orthorhombic ScPS (space group Cmce, No. 64) by r²SCAN => volume per atom 16.8 Å³/atom
CoAl3O6 (space group R3) by r²SCAN => volume per atom 8.5 Å³/atom
CsZr2AsTe2 (space group P-3m1) by r²SCAN => volume per atom 29.3 Å³/atom
rhombohedral NaTh3As4 (space group R-3m, No. 166) by r²SCAN => volume per atom 27.9 Å³/atom
tetragonal ZrAu5Al2 (space group P4/mmm, No. 123) by r²SCAN => volume per atom 17.4 Å³/atom
tetragonal Rb4HfO4 (space group P-42_1c, No. 114) by r²SCAN => volume per atom 22.2 Å³/atom
tetragonal IrCu8 (space group I4/mmm, No. 139) by r²SCAN => volume per atom 11.8 Å³/atom
Np3Ge5Si2 (space group Cmmm) by r²SCAN => volume per atom 20.1 Å³/atom
hexagonal Ti3Mo2Si3 (space group P6_3/mcm, No. 193) by r²SCAN => volume per atom 15.0 Å³/atom
L12 Pt3Ga by GGA-PBE => volume per atom 15.3 Å³/atom [expt.: Pt3Ga (P4/mbm): volume = 14.76 Å³/atom (diffraction)]
LuMoO4Cl (space group P-1) by r²SCAN => volume per atom 16.7 Å³/atom
hexagonal VOsB4 (space group P6_3/mmc, No. 194) by r²SCAN => volume per atom 8.6 Å³/atom
tetragonal HfTa4C5 (space group I4/m, No. 87) by r²SCAN => volume per atom 11.3 Å³/atom
monoclinic Zr7Te5 (space group C2/m, No. 12) by r²SCAN+rVV10 => volume per atom 27.0 Å³/atom
hexagonal Mn2RhGe2 (space group P-6m2, No. 187) by r²SCAN => volume per atom 16.3 Å³/atom
tetragonal RhTlGe (space group P4/nmm, No. 129), spin-unpolarized by r²SCAN+rVV10 => volume per atom 22.6 Å³/atom
rhombohedral Sr2NdNi4 (space group R-3m, No. 166) by r²SCAN => volume per atom 24.1 Å³/atom
cubic V7Pt (space group Pm-3, No. 200) by GGA-PBE => volume per atom 13.8 Å³/atom
trigonal Pb2SnO6 (space group P-31m, No. 162) by r²SCAN+rVV10 => volume per atom 14.0 Å³/atom
triclinic Rb6Na2Nb2O9 (space group P-1, No. 2) by r²SCAN => volume per atom 20.0 Å³/atom
monoclinic Na3TaCl2F6 (space group P2_1, No. 4) by r²SCAN+rVV10 => volume per atom 17.0 Å³/atom
W3Se2Br2 (space group P-1) by r²SCAN+rVV10 => volume per atom 22.6 Å³/atom
tetragonal BaNi2As2 by r²SCAN => volume per atom 20.1 Å³/atom
trigonal Y2O2Te (space group P-3m1, No. 164) by r²SCAN => volume per atom 19.0 Å³/atom
orthorhombic TlCl3 (space group Pnnm, No. 58) by r²SCAN+rVV10 => volume per atom 26.3 Å³/atom
Y3Cu4Si4 (space group Immm) by r²SCAN => volume per atom 16.7 Å³/atom
LaPt2Al2 (space group I4/mmm) by r²SCAN => volume per atom 19.7 Å³/atom
hexagonal Rh6BeSn5B (space group P-62m, No. 189) by r²SCAN => volume per atom 16.3 Å³/atom
orthorhombic ThAgAu2 (space group Pmmn, No. 59) by r²SCAN => volume per atom 21.8 Å³/atom
orthorhombic Cs2PdPt2S4 (space group Fmmm, No. 69) by r²SCAN+rVV10 => volume per atom 26.1 Å³/atom
tetragonal LiZn2AlSe4 (space group I-4, No. 82) by r²SCAN => volume per atom 22.7 Å³/atom
tetragonal Pd4Hg (space group I4/m, No. 87) by r²SCAN => volume per atom 15.9 Å³/atom